Simulation summary

r2SCAN meta-GGA gives Cl$_4$Fr$_2$INbSe [I4mm, tetragonal] (remark: doubtful: two programs disagree under PBEsol) a c of 10.63 angstrom.
DFT (PBEsol) predicts that ordered YFe$_2$Si$_{0.5}$Ge$_{1.5}$ [Amm2, orthorhombic] (remark: doubtful) has a c of 9.781 angstrom.
r2SCAN meta-GGA gives AsLa$_2$Te [R$\bar{3}$m, rhombohedral] (+0.5% isotropic strain within the (11$\bar{2}$0) plane) a c of 22.50 angstrom, a ρ$_{calc}$ of 6.202 g/cc, a mean distance to the closest neighbouring atom of 3.120 angstrom, a shortest bond length from As to its first coordination sphere of 3.059 angstrom, a distance from arsenic to the furthest atom in its first coordination sphere of 3.073 angstrom and a (11$\bar{2}$0) out-of-plane strain of -0.363 %.
r2SCAN meta-GGA predicts that β-MoSi2 [P6222] (-1.2% biaxial strain in the (10-10) plane) has a c of 6.498 angstrom, a ρ$_{calc}$ of 6.448 g/cc, a mean distance to the closest neighbouring atom of 2.527 angstrom, a shortest bond length from Si to its first coordination sphere of 2.521 angstrom, a distance from silicon to the furthest atom in its first coordination sphere of 2.689 angstrom and a (10$\bar{1}$0) out-of-plane strain of 0.598 %. Experimentally, unstrained MoSi2 (C40, hexagonal, P6222) has a density of 6.29 g/cm³ (X-ray). Experimentally, unstrained MoSi2 (P6222) has a = 4.602, c = 6.57 Å (powder XRD).
r2SCAN meta-GGA gives ordered Cd$_{0.6}$Hg$_{0.4}$Se$_{0.2}$Te$_{0.8}$ [R3m, rhombohedral] (-0.8% isotropic strain within the (10$\bar{1}$0) plane) a c of 55.59 angstrom, a ρ$_{calc}$ of 6.528 g/cc, a mean distance to the closest neighbouring atom of 2.782 angstrom, a shortest bond length from Cd to its first coordination sphere of 2.730 angstrom, a distance from cadmium to the furthest atom in its first coordination sphere of 2.839 angstrom and a (10$\bar{1}$0) out-of-plane strain of 0.818 %.
r2SCAN meta-GGA gives CuLa$_2$LiO$_2$S$_2$ [P$\bar{4}$m2, tetragonal] (-1.6% isotropic strain within the (100) plane) a c of 8.424 angstrom, a ρ$_{calc}$ of 5.519 g/cc, a mean distance to the closest neighbouring atom of 2.357 angstrom, a shortest bond length from O to its first coordination sphere of 2.339 angstrom, a distance from oxygen to the furthest atom in its first coordination sphere of 2.369 angstrom and a (100) out-of-plane strain of 0.903 %.
DFT (PBEsol) gives O$_3$W [P$\bar{4}$2$_1$m, tetragonal] (-1.5% isotropic strain within the (001) plane) (remark: doubtful: the cell's symmetry or starting geometry may have kept it from a lower structure) a c of 3.962 angstrom, a ρ$_{calc}$ of 6.982 g/cc, a mean distance to the closest neighbouring atom of 1.817 angstrom, a shortest bond length from W to its first coordination sphere of 1.749 angstrom, a distance from tungsten to the furthest atom in its first coordination sphere of 2.213 angstrom and a (001) out-of-plane strain of 2.228 %. In the lab, unstrained O3W (P21/c) shows a density of 7.16 g/cm³.
r2SCAN meta-GGA gives Cu$_2$FePd [P4mm, tetragonal] (uniaxial [100] strain of +2%) a c of 6.924 angstrom, a ρ$_{calc}$ of 9.475 g/cc, a mean distance to the closest neighbouring atom of 2.541 angstrom, a shortest bond length from Fe to its first coordination sphere of 2.557 angstrom, a distance from iron to the furthest atom in its first coordination sphere of 2.730 angstrom and an average strain perpendicular to the loading direction of -0.752 %.